Simulation summary

- ZnSiN2 (R3m): GGA-PBEsol calculated E_gap 0.68 eV
- rock-salt MgS (Fm-3m), ε_biax = -2% in the (001) plane: GGA-PBEsol calculated E_gap 2.66 eV
- BiSbS3, ultrathin sheet, +1.6% in-plane biaxial strain: HSE06@PBE calculated E_gap 1.25 eV
- Sr2Ti2Sb2OF2 (I4/mmm), ε_biax = +1% in the (001) plane: GGA-PBE calculated E_gap 0.00 eV
- Ga5SbN4As2 (P3m1): LDA calculated E_gap 0.00 eV
- GaAl3N4 (Pm), ε_biax = -1% in the (010) plane: r²SCAN calculated E_gap 4.23 eV [expt.: Al0.75Ga0.25N (alloy, wurtzite, P63mc): band gap = 5.25 eV (film, 300 K, deep-UV photoluminescence)]
- SnGe2Si3N8 (Pm): GGA-PBE calculated E_gap 2.35 eV
- Y2O2Te (I4/mmm), +2% biaxial strain parallel to (001), zero out-of-plane strain: HSE06@PBE calculated E_gap 1.71 eV
- SrHfO3 (P4/mbm), ε_biax = -4.5% in the (110) plane: GLLB-SC calculated E_gap 6.66 eV [expt.: unstrained SrHfO3 (cubic perovskite, Pm-3m): band gap = 6.1 eV]
- SnO2 (P3121): GW (G₀W₀@PBE) calculated E_gap 3.21 eV [expt.: SnO2 (rutile, P42/mnm): band gap = 3.7 eV]
- SnGeSSe, sheet: HSEsol calculated E_gap 1.27 eV
- CdHg3Zn2Se6 (P3m1): LDA calculated E_gap 0.00 eV